First-principles data

gas-phase TS for protolytic formation of Rh(NH2)2F4 from Rh(NH2)F5 and NH3 with release of HF, S = 1/2 pathway by ωB97X-D3(BJ) → Rh-F distance (breaking bond) 2.14 Å, Rh-F Mayer bond order (breaking bond) 0.39, H-N distance (breaking bond) 1.36 Å, H-N Mayer bond order (breaking bond) 0.33, Rh-N distance (forming bond) 2.02 Å, Rh-N Mayer bond order (forming bond) 0.94
OH-terminated α-cristobalite SiO2(101) with 4.9 single Si-OH groups per nm², band of the bend of OH bonded to Si (the highest in wavenumber of 6 such; one mode per cell) at the reacting site before the step Si-O-H* + HfCl4 → Si-O-HfCl3* + HCl (earlier: SiCl4 binds at O-H and loses Cl as HCl, then H2O replaces the grafted group's Cl with OH, releasing HCl (three times)), 1.6 nm² per periodic cell by DFT (PBEsol) (remark: not checked against measurements) → infrared intensity (per cell, field normal to the surface) 6.9 km/mol
LuAlSi in Cmcm by DFT (PBEsol) → lattice constant a 3.942 Å, lattice constant b 9.881 Å, lattice constant c 5.5557 Å [experiment: a = 3.96, b = 10.049, c = 5.607 Å (295 K, powder X-ray diffraction, on the paper's own axes)]
α-AlF3(01-12) at its fivefold site, reaction Al* + 3 F* + CH3COOH(g) → Al vacancy + AlF2(CH3COO)(g) + HF(g) at a top Al atom (originally bonded to 5 F), 1.92 nm² cell by RPBE//r2SCAN+rVV10 (remark: r2SCAN+rVV10 missed its lab check on which materials etch) → overall reaction energy per atom removed 2.93 eV